DFT results

With DFT-r2SCAN, we obtain for TiZrHf$_{2}$O$_{8}$ (Cm) (-3% (010) biaxial strain) a calculated E$_{g}$ (direct) of 3.663 eV.

With rev-vdW-DF2, we obtain for boron nitride (Fmm2) (+3% (010) biaxial strain) a calculated E$_{g}$ (direct) of 4.263 eV. When BN (hexagonal (layered), P63/mmc) is measured, the smallest direct gap is 6.42 eV (film, 300 K, photocurrent excitation spectroscopy).

Calculations on GeZr$_{2}$O$_{6}$ (C2) with HSE06@PBE yield a calculated E$_{g}$ (direct) of 6.252 eV.

With DFT-PBE, we obtain for a sheet of GaTe a calculated E$_{g}$ (direct) of 1.459 eV.

With HSE06@PBE, we obtain for Zn$_{3}$S$_{2}$Se (P3m1) (+3.6% biaxial strain in (0001), no Poisson relaxation) a calculated E$_{g}$ (direct) of 2.326 eV.

Calculations on ZnSO4 (F-43m) with r2SCANh yield a calculated E$_{g}$ (direct) of 5.923 eV.

With HSE06@PBE, we obtain for Sr₂PbMgNb₂O₉ (P3̄m1, trigonal) (at 10 GPa) a calculated E$_{g}$ (direct) of 5.016 eV.

With GW (G0W0@PBE), we obtain for LiC (Immm) (+3% biaxial strain in (010), no Poisson relaxation) a calculated E$_{g}$ (direct) of 5.582 eV.

With DFT-PBEsol, we obtain for Ga3Al3P5As (P3m1) a calculated E$_{g}$ (direct) of 1.337 eV.

With GW (G0W0@PBE), we obtain for LaScAl2O6 (P4/mmm) a calculated E$_{g}$ (direct) of 4.323 eV.

Calculations on Ag$_{5}$SbS$_{4}$ (Cmc2$_{1}$) with WC yield a calculated E$_{g}$ (direct) of 0.653 eV. In experiments on it, the band gap is 1.62 eV (stephanite, powder, diffuse reflectance spectroscopy).

With PBE+U, we obtain for cubic barium titanium oxide (Pm$\bar{3}$m) a calculated E$_{g}$ (direct) of 2.267 eV. Experimentally, it has a band gap of 3.41 eV (thermal gap from high-temperature equilibrium conductivity (above 600 C), conductivity minimum vs PO2).

Calculations on SnCdS2 (Cm) (on the lattice of SnZnS2) with HSE06@PBE yield a calculated E$_{g}$ (direct) of 1.627 eV.

Calculations on Zn$_{2}$Mg$_{3}$O$_{5}$ (R$\bar{3}$m) (pressure: 4 GPa) with DFT-PBEsol yield a calculated E$_{g}$ (direct) of 2.314 eV.

With DFT-PBEsol, we obtain for TiZrSn$_{2}$O$_{6}$ (P4/mmm) a calculated E$_{g}$ (direct) of 1.113 eV.

Calculations on Cd$_{3}$Mg$_{5}$S$_{8}$ (P$\bar{4}$) with DFT-HSE06 yield a calculated E$_{g}$ (direct) of 3.591 eV.

Calculations on KAuRe2O8 (I-4) with DFT-HSE06 yield a calculated E$_{g}$ (direct) of 2.826 eV.

With DFT-r2SCAN, we obtain for a sheet of tungsten telluride a calculated E$_{g}$ (direct) of 1.340 eV.

With HSE06@PBE, we obtain for CuPt-ordered Ga2PAs (R3m) (+1.5% uniaxial strain along [11-20]) a calculated E$_{g}$ (direct) of 1.380 eV. Measurements on GaP0.5As0.5 (alloy, F-43m) find a smallest direct gap of 2.04 eV (polycrystal, 1e+17 carriers per cm³, 300 K, electroreflectance).

With DFT-HSE06, we obtain for aluminium tantalate (Pbcn) (+1.6% biaxial strain in (010), no Poisson relaxation) a calculated E$_{g}$ (direct) of 4.987 eV.

With DFT-HSE06, we obtain for Sn$_{3}$Zn$_{2}$HgP$_{6}$ (P$\bar{4}$m2) (+3% biaxial strain in (001), no Poisson relaxation) a calculated E$_{g}$ (direct) of 0.458 eV.

Calculations on HgZnI$_{4}$ (P$\bar{4}$m2) (-1.6% [100] uniaxial strain) with PBE+D3 yield a calculated E$_{g}$ (direct) of 1.584 eV.

With HSE06@PBE, we obtain for AlGaInN$_{3}$ (Cm) (+2.4% biaxial strain in (010), no Poisson relaxation) a calculated E$_{g}$ (direct) of 1.866 eV.

With rSCAN, we obtain for TaNO (C2/m) (+1.6% biaxial strain in (001), no Poisson relaxation) a calculated E$_{g}$ (direct) of 2.765 eV. Experiment gives unstrained TaNO (C2/m) a smallest direct gap of 2.59 eV (powder, optical).